Simulation summary

Q: What does PBEsol give for the (11-20) surface of CeAgGe (P63mc) (9.0 Å film)?
A: The computed band gap is 0.00 eV.

Task: estimate the PBEsol result for the Cr_Co defect in Co2Ta (Fd-3m) (sublattice concentration 1/16).
Answer: substitution energy 0.20 eV

Q: What does SevenNet-l3i5 (machine-learned potential) give for Ni3FeCo4 (P-6m2)?
A: The volume is 10.9 Å³/atom.

Task: estimate the TPSS result for Al substituting for B in YbBO3 (R-3c) (1 in 8) (remark: doubtful: it includes the strain energy of another functional's geometry).
Answer: substitution energy -0.08 eV

Q: What does SCAN give for the neutral V_Sn defect in 2H-SnS2 (P-3m1) (27-atom host supercell)?
A: The net spin moment of the cell is 4 μB and the largest spin moment on one atom is 0.405 μB.

Q: What does MACE-MPA-0 (machine-learned potential) give for O substituting for S in rock-salt ScS (Fm-3m) (1 in 16)?
A: The substitution energy is -1.32 eV.

Task: estimate the PBEsol result for the La_Sr defect in Au2Pd3Sr (P6/mmm) (sublattice concentration 1/6).
Answer: density of states within about 0.4 eV of the Fermi level 0.556 states/eV per atom

Task: estimate the HSE06 result for PdCoFe10 (C2/m).
Answer: energy of formation -0.14 eV/atom

Task: estimate the HSE06 result for the neutral Se_Te defect in ordered ScTe0.5Se0.5 (P-6m2) (48-atom host supercell).
Answer: density of states within about 0.4 eV of the Fermi level 0.506 states/eV per atom

Task: estimate the AM05 result for the neutral V_Cu defect in AlCuTi2 (Pmmm) (pure-element reservoirs, 32-atom supercell) (remark: doubtful: it includes the strain energy of another functional's geometry).
Answer: defect formation energy 2.08 eV

Task: estimate the LDA result for Sb2Se2S (Cm).
Answer: computed band gap 0.47 eV
Experimentally, Sb2Se2S (alloy, Pnma) has a band gap of 1.25 eV (nanostructure, optical absorption).

Q: What does HSE06 give for Ag2MnSbSe4 (Pmn21)?
A: The largest spin moment on one atom is 4.402 μB.

Q: What does LDA give for the (100) face of InAgGeO4 (I-4) (5.4-Å-thick slab)?
A: The ionization energy is 6.90 eV.

Q: What does r²SCAN give for the (010) face of BiTiHf (Pnma) (7.6-Å-thick slab)?
A: The surface energy is 1.58 J/m2.

Q: What does r²SCAN give for Ga substituting for Cu (next to 2 Ag, 6 Cu and 4 Pd) in Pd2AgCu5 (I4/mmm) (1 in 20)?
A: The density of states within about 0.4 eV of the Fermi level is 0.290 states/eV per atom.

Task: estimate the PBEsol result for the (010) face of SnPb2S3 (Pmmn) (12.4-Å-thick slab).
Answer: surface energy 0.35 J/m2